{"compound": "Sr₂ZrSnO₆", "space_group": "I4/m", "system": "+2.25% biaxial (001) strain at constant perpendicular cell length", "method": "PBEsol", "remark": "doubtful", "hole mass (harmonic mean over directions) [m_e]": 2.139}
{"compound": "InNbO₄", "space_group": "Cmmm", "method": "MACE-MPA-0 (machine-learned potential)", "volume [Å³ per atom]": 13.0, "lab value": "InNbO4 (P2/c): volume 11.96 Å³/atom (diffraction)"}
{"compound": "GaAlNP", "space_group": "P3m1", "method": "SevenNet-l3i5 (machine-learned potential)", "bulk modulus [GPa]": 96}
{"compound": "Cs₆OCl₄", "space_group": "R3̄c", "system": "-1.6% uniaxial strain parallel to [112̄0]", "method": "PBE0@PBE", "computed smallest direct gap [eV]": 4.484}
{"compound": "Fe5Co2Ni3", "space_group": "P2/m", "system": "-2% uniaxial strain along [010]", "method": "PBEsol", "volume [Å³ per atom]": 10.7}
{"compound": "YScN₂", "space_group": "P4/mmm", "system": "-4.5% uniaxial strain parallel to [100]", "method": "r2SCAN", "remark": "without LO-TO splitting", "highest zone-center phonon [cm⁻¹]": 524}
{"compound": "corundum-type Ti₂O₃", "method": "PBE", "volume [Å³ per atom]": 10.5, "lab value": "volume 10.44 Å³/atom (diffraction)"}
{"compound": "GeSi2", "space_group": "Cm", "method": "SevenNet-0 (machine-learned potential)", "volume [Å³ per atom]": 21.5}